According to DFT-PBE, vanadium borate (VBO3) [No. 2] has a formation energy per atom of -2.3 eV atom⁻¹.
At the DFT-HSE06 level, Li2PbGeS4 [I-42m] shows a formation energy per atom of -0.9 eV atom⁻¹.
According to r2SCAN+U, Li2CoW2O8 [No. 2] has a mean atomic volume of 10 Å³ per atom. Measurements on it find a volume of 10.49 Å³/atom (diffraction).
At the DFT-r2SCAN level, MgFeNi2B2 [P62] (no spin) shows a volumetric mass density of 6.17 g/cc, a cohesive energy (E_coh) of 4.89 eV atom⁻¹ and a Fermi-level density of states of 0.771 per eV per atom.
At the DFT-r2SCAN level, ReMn [No. 221] shows a maximum on-site magnetic moment of 2.90 μB, a saturation magnetization of 0.91 T, an absolute DOS spin polarization at E_F of 58 % and an energetic preference for ferromagnetism over the lowest-lying alternative ordering of 64 meV per magnetic atom.
According to DFT-r2SCAN, Ba3Mn2Fe2O8 [No. 1] has a formation energy per atom of -2.3 eV atom⁻¹.
At the DD-r2SCANH with spin-orbit coupling level, HgAu2O4 [I41/a] shows an excess of the smallest direct bandgap over the fundamental bandgap at the DD-r2SCANH level of 0.00 eV.
At the r2SCAN+U+rVV10 level, Tl3CrBrCl4 [No. 127] shows a volumetric mass density of 5.69 g/cc.
At the DFT-r2SCAN level, ScPt2Ga [P63/mmc] shows a theoretical band gap of 0.0 eV.
At the DFT-r2SCAN level, Bi4FeS7 [C2/m] shows a formation energy per atom of -0.4 eV atom⁻¹.
At the r2SCAN+rVV10 level, Eu4BiSbO [No. 107] shows a total magnetic moment per atom of 4.0 μB/atom.
According to r2SCAN+U, MnVO4 [No. 65] has a Fermi-level density of states of 0.076 per eV per atom.
At the r2SCAN+rVV10 level, CoSbTe [No. 31] shows a total magnetic moment per atom of 0.0 μB/atom.
At the DFT-HSE06 level, Ba2La2Cu2ZnSiO10 [No. 41] shows a theoretical band gap of 3.0 eV.
At the DFT-PBE level, Mg2CrO4Br2 [No. 38] shows a mean atomic volume of 31 Å³ per atom.
At the DFT-HSE06 level, molybdenum trioxide (MoO3) [No. 173] shows a theoretical band gap of 3.7 eV. Measurements on MoO3 (Pnma) find an optical gap of 3.05 eV.
At the r2SCANh level, barium zincate (BaZnO2) [No. 152] shows a mean atomic volume of 17 Å³ per atom. As measured, it has a volume of 16.84 Å³/atom (diffraction).
At the DFT-r2SCAN level, K2BiTaO6 [No. 166] shows a total magnetic moment per atom of 0.0 μB/atom.
At the r2SCAN+rVV10 level, nickel dioxide (NiO2) [No. 205] shows a maximum on-site magnetic moment of 1.59 μB, a saturation magnetization of 0.00 T and an energetic preference for ferromagnetism over the lowest-lying alternative ordering of -28.7 meV per magnetic atom.
According to DFT-r2SCAN, Ni6B [No. 68] has a maximum on-site magnetic moment of 0.65 μB, a saturation magnetization of 0.39 T, an absolute DOS spin polarization at E_F of 62 % and an energetic preference for ferromagnetism over the lowest-lying alternative ordering of 9.2 meV per magnetic atom.
At the r2SCAN+U+rVV10 level, Mn7Cl12 [P-3m1] (remark: the magnetic order is undecided) shows a total magnetic moment per atom of 0.8 μB/atom.
According to r2SCAN+U, cesium ferrate (Cs2FeO4) [No. 12] has a mean atomic volume of 21 Å³ per atom.
At the DFT-PBE level, Hf4Ni7Ga4 [No. 215] shows a volumetric mass density of 10.56 g/cc, a formation energy with respect to competing phases of 42 meV/atom, a cohesive energy (E_coh) of 5.16 eV atom⁻¹ and a Fermi-level density of states of 0.64 per eV per atom.
According to r2SCAN+rVV10, K2CrP2 [Ibam] has a mean atomic volume of 27 Å³ per atom.